Computed values

## SnCd₂Br₆ in C2/m, monoclinic
HSE06+D3(BJ) results
theoretical widest gap near the Fermi level: 3.052 eV
theoretical gap between filled and empty levels: 3.052 eV

## RuMn₂C₆N₆ in P3̄1m, trigonal, neutral nitrogen-on-carbon antisite (N_C), 30-atom supercell
r²SCAN+rVV10 results
theoretical widest gap near the Fermi level: 1.688 eV
theoretical gap between filled and empty levels: 0.917 eV

## MgBeZn2O4 in I-42m, Au substituting for Mg, 1 in 4
DSH results
remark: doubtful: a hybrid seldom loses a moment, so this one has probably kept a false state from its start
theoretical widest gap near the Fermi level: 1.972 eV
theoretical gap between filled and empty levels: 0.000 eV
net spin moment of the cell: 0.000 μB
largest spin moment on one atom: 0.000 μB

## Pb₆S₂SeTe₃ in C2/m, monoclinic, neutral lead-site vacancy (V_Pb) (site 2 of 2), 36-atom supercell
hybrid DFT (HSE06) results
theoretical widest gap near the Fermi level: 1.191 eV
theoretical gap between filled and empty levels: 0.000 eV

## cotunnite hafnium oxide in Pnma, orthorhombic, rhenium substituting for hafnium (Re_Hf), substitution level 1/8
hybrid DFT (HSE06) results
theoretical widest gap near the Fermi level: 2.614 eV
theoretical gap between filled and empty levels: 2.614 eV
net spin moment of the cell: 3 μB
experiment: HfO2 (phase not stated): band gap 6.0 eV (gate oxide)

## PtSr₂H₄ in I4/mmm, tetragonal, cobalt substituting for platinum (Co_Pt), substitution level 1/5
hybrid DFT (HSE06) results
remark: doubtful
theoretical widest gap near the Fermi level: 1.006 eV

## CaTeO₄ (calcium tellurate) in Pbcn, orthorhombic, yttrium substituting for calcium (Y_Ca), substitution level 1/8
DFT (r2SCAN) results
theoretical widest gap near the Fermi level: 2.957 eV
theoretical gap between filled and empty levels: 0.000 eV

## Zn₂Cl₃Br in Pmm2, orthorhombic, sulfur substituting for chlorine (S_Cl) (site 3 of 3), substitution level 1/12
HLE17 results
theoretical widest gap near the Fermi level: 2.489 eV
theoretical gap between filled and empty levels: 1.625 eV

## ZnBeSeTe in Pmm2, orthorhombic, neutral beryllium-on-tellurium antisite (Be_Te), 32-atom supercell
PBEsol0 results
theoretical widest gap near the Fermi level: 2.345 eV
theoretical gap between filled and empty levels: 2.345 eV

## Al₄CdSb₄S in Cm, monoclinic, bismuth substituting for antimony (Bi_Sb) (site 2 of 4), substitution level 1/12
hybrid DFT (HSE06) results
theoretical widest gap near the Fermi level: 1.223 eV
theoretical gap between filled and empty levels: 1.223 eV

## scrutinyite-type tin dioxide, gold substituting for tin (Au_Sn), substitution level 1/8
vdW-DF-cx results
remark: doubtful
theoretical widest gap near the Fermi level: 0.557 eV
experiment: SnO2 (Pbcn): band gap 3.74 eV (film, optical transmission)

## HfRaO₃ in Pm3̄m, cubic
rMGGAC results
theoretical widest gap near the Fermi level: 4.322 eV
theoretical gap between filled and empty levels: 4.322 eV

## Ga₅In₃P₂As₆ in P1, triclinic, neutral copper interstitial (Cuᵢ), 32-atom supercell
hybrid DFT (HSE06) results
theoretical widest gap near the Fermi level: 0.724 eV
theoretical gap between filled and empty levels: 0.000 eV

## 15R-SiC in R3m, Pt substituting for Si (site 4 of 5), 1 in 35
HSE12s results
theoretical widest gap near the Fermi level: 0.927 eV
theoretical gap between filled and empty levels: 0.613 eV
net spin moment of the cell: 2 μB
largest spin moment on one atom: 0.659 μB
experiment: undoped SiC (15R, R3m): band gap 3.0 eV (indirect)

## Cd3HgS4 in Pm, Mn substituting for Cd (site 2 of 3), 1 in 12
DD-PBE0 results
theoretical widest gap near the Fermi level: 1.661 eV
theoretical gap between filled and empty levels: 1.661 eV
net spin moment of the cell: 5 μB
largest spin moment on one atom: 4.404 μB

## InGaZnO₄ (IGZO) in R3m, rhombohedral, lead substituting for indium (Pb_In), substitution level 1/4
hybrid DFT (HSE06) results
remark: doubtful: differences from other cells or methods may come from unequal k-meshes, smearings or other settings
theoretical widest gap near the Fermi level: 1.374 eV
experiment: undoped InGaZnO4 (R-3m): band gap 3.27 eV (powder, optical gap)